Calculated properties

Hg2Zn2Se2STe (space group Pm) by HLE17 → hole mass (harmonic mean over directions) 0.223 m_e
Al2Se2S (space group Cm) by evGW0@r2SCAN → calculated smallest direct gap 3.731 eV
YCaKF6 (space group P-6) by WC → volume 13.0 Å³ per atom
AgMgCsSe2 (space group Cmme) by DD-RSH-CAM → calculated band gap 3.94 eV
ZnMnLa6N2 (space group I4/mmm) by LDA → net magnetic moment 0.34 μB per atom
Ta2W3Mn (space group R-3m) by r2SCAN → lowest optical phonon at the zone centre (negative if imaginary) 124.0 cm⁻¹
lonsdaleite germanium by r2SCANh → calculated band gap 0.51 eV
Li3EuBi2S6 (space group C2/m) by HSE06 (remark: doubtful) → calculated band gap 0.46 eV
dilithium peroxide (space group P42/mnm), 10 GPa by HSE06 → volume 8.2 Å³ per atom [expt.: LiO (P63/mmc) at ambient pressure: volume = 8.37 Å³/atom (diffraction)]
LiAuH2 (space group R-3m), -2% uniaxial strain along [11-20] by r2SCAN → lowest optical phonon at the zone centre (negative if imaginary) 219.8 cm⁻¹
Sr2BaAs2 (space group P-3m1) by N12 → formation energy -0.88 eV per atom
MgAg2I4 (space group P-42m) by PBEsol → mean electron effective mass 0.23 electron masses